Simulation summary

Experimentally, Co (Fm-3m) has a bulk modulus of 182 GPa (300 K). Calculations on Co (Fm-3m) with DFT-PBEsol yield a bulk modulus of 240 GPa.
Calculations on FeTaN<sub>2</sub> (P-6m2) with DFT-PBE yield a volume of 10.3 Å³ per atom.
Calculations on Sn<sub>2</sub>Si<sub>2</sub>CGe<sub>3</sub> (Amm2) ([010] axis strained uniaxially by +1%) with GFN1-xTB (tight binding) yield a volume of 21.6 Å³ per atom.
With SevenNet-0 (machine-learned potential), we obtain for TiVCo2 (Pmm2) a formation energy of -0.29 eV per atom.
Calculations on TiMoRh3Co3 (P-4m2) with DFT-PBEsol yield a formation energy of -0.29 eV per atom.
With AM05, we obtain for ZnSiN<sub>2</sub> (P3m1) (at p = 1.5 GPa) a volume of 10.4 Å³ per atom.
Calculations on BaSrZr<sub>2</sub>O<sub>6</sub> (Pmm2) with DFT-r2SCAN yield a calculated smallest direct gap of 4.091 eV.
With DFT-PBEsol, we obtain for Ba3ZrSn2O9 (P4/mmm) a calculated smallest direct gap of 1.767 eV.